We ran HSE on V$_2$Mo$_2$O$_{11}$ (No. 166) and found that its theoretical least direct gap is 1.76 eV.

When Cu$_2$ZnSiTeSe$_3$ (No. 1) is calculated with HSE, the theoretical least direct gap is 1.81 eV, the theoretical band gap with spin-orbit coupling is 1.70 eV, the density is 5.32 g/cm³ and the energy above competing phases is 10 meV/atom.

We ran HSE on LiCd$_2$InTe$_4$ (No. 121) and found that its theoretical least direct gap is 2.00 eV.

We ran HSE on ordered Mg$_{0.25}$Hg$_{0.5}$Cd$_{0.25}$Te (No. 82) and found that its theoretical least direct gap is 1.15 eV, its theoretical band gap with spin-orbit coupling is 0.86 eV, its density is 6.23 g/cm³ and its energy above competing phases is 9 meV/atom.

When aluminum monosulfide (AlS) (No. 160) is calculated with HSE, the theoretical least direct gap is 3.34 eV.

When BiZn2VO6 (P-1) is measured, the band gap is 2.4 eV (powder, diffuse reflectance). When BiZn2VO6 (P-1) is calculated with HSE, the theoretical least direct gap is 3.99 eV.

We ran HSE on dolomite-type Mg$_{0.5}$Cd$_{0.5}$CO$_3$ (No. 148) and found that its theoretical least direct gap is 6.60 eV.

In experiments on Sr3AlSb3 (Cmce), the band gap is 0.7 eV. When Sr3AlSb3 (Cmce) is calculated with HSE, the theoretical least direct gap is 1.03 eV and the theoretical band gap with spin-orbit coupling is 0.83 eV.

When CaAs$_2$O$_6$ (No. 162) is calculated with HSE, the theoretical least direct gap is 6.01 eV.

We ran HSE on Zn2Si2SbP3 (C2) and found that its theoretical least direct gap is 1.55 eV.

When ordered Hg$_{0.25}$Cd$_{0.75}$S (No. 215) is calculated with HSE, the theoretical least direct gap is 1.63 eV, the theoretical band gap with spin-orbit coupling is 1.61 eV, the density is 5.40 g/cm³ and the energy above competing phases is 3 meV/atom.

When SrBiBS$_4$ (No. 12) is calculated with HSE, the theoretical least direct gap is 2.55 eV.